Calculated properties

1. AgLaOS (space group P3m1), pressure: 0.5 GPa: GGA-PBEsol (remark: doubtful: the gap is so narrow that the bands may be crossed or inverted) computed band gap 0.1 eV
2. InN: HSE computed band gap 0.4 eV [expt.: band gap 0.67 eV (direct)]
3. BO2N, freestanding sheet, uniaxially strained in-plane by -1%, normal to a shortest lattice vector: DFT-LDA computed band gap 0.2 eV
4. AlScB2N4 (space group Pm): GW (G0W0 from PBE) computed band gap 3.3 eV
5. Ba2YNbO6 (space group Fm-3m), -1% biaxial strain in the (111) plane: LAK computed band gap 3.5 eV [expt.: unstrained Ba2YNbO6 (Fm-3m): band gap 3.8 eV (powder, diffuse reflectance)]
6. Tl2ClI (space group Amm2): HSE06@PBE computed band gap 2.0 eV
7. W3C (space group Pnma), (010) plane strained biaxially by -2.4%: DFT-LDA computed band gap 0.0 eV
8. InScO3 (space group R32): GGA-PBE computed band gap 2.8 eV
9. HfC (space group P6_3mc), (0001) plane strained biaxially by -1.5%: revPBE computed band gap 0.8 eV
10. Pb2SeTe (space group Cm): GGA-PBEsol computed band gap 0.3 eV [expt.: PbSe0.5Te0.5 (alloy, Fm-3m): band gap 0.3 eV (300 K, optical gap)]
11. InBN2 (space group R3m): rev-vdW-DF2 computed band gap 0.3 eV
12. In4Al3P3As4 (space group R3m), +1% biaxial strain in the (0001) plane: PBE+D3 computed band gap 0.5 eV
13. NbLaO4 (space group P-4m2): GW (G0W0 from PBE) computed band gap 2.4 eV [expt.: NbLaO4 (C2/c): optical gap 4.35 eV (from a fit that allows for excitons, at an unstated temperature, by diffuse reflectance, on a powder)]
14. GeSi3O8 (space group P3), pressure: 1.5 GPa: HSE06@PBE computed band gap 6.8 eV
15. MoAsF (space group R3m), +0.75% uniaxial deformation along [1-100]: HSE computed band gap 1.8 eV
16. Mo2SSe2Te (space group P3m1): r²SCAN+D3(BJ) computed band gap 0.0 eV
17. sudburyite (PdSb) (space group P6_3/mmc), pressure: 4 GPa: GGA-PBEsol computed band gap 0.0 eV [expt.: PdSb (B8_1, P63/mmc) at ambient pressure: band gap 0 eV (a metal, no gap)]
18. Na2Cs2Sb2O5 (space group Cm), (010) plane strained biaxially by -1%: GGA-PBE computed band gap 2.7 eV
19. MoWSTe3 (space group P3m1), under +3.6% shear between [11-20] and [0001]: PBE0 computed band gap 1.5 eV
20. ZnGeN2 (space group R3m): PBE+D3(BJ) computed band gap 0.0 eV [expt.: ZnGeN2 (Pna21): band gap 3.2 eV (powder, diffuse reflectance at room temperature)]
21. Sn2NiPtZr2 (space group R3m): GGA-PBE computed band gap 0.7 eV
22. zinc-blende CdS (space group F-43m): AM05 computed band gap 1.3 eV [expt.: band gap 2.4 eV (sphalerite)]
23. Ga5InN6 (space group P31m), (10-10) plane strained biaxially by +2%: HSE06@PBE computed band gap 2.3 eV
24. BiCu4LiO4 (space group C2), (001) plane strained biaxially by -1%: GGA-PBEsol computed band gap 0.8 eV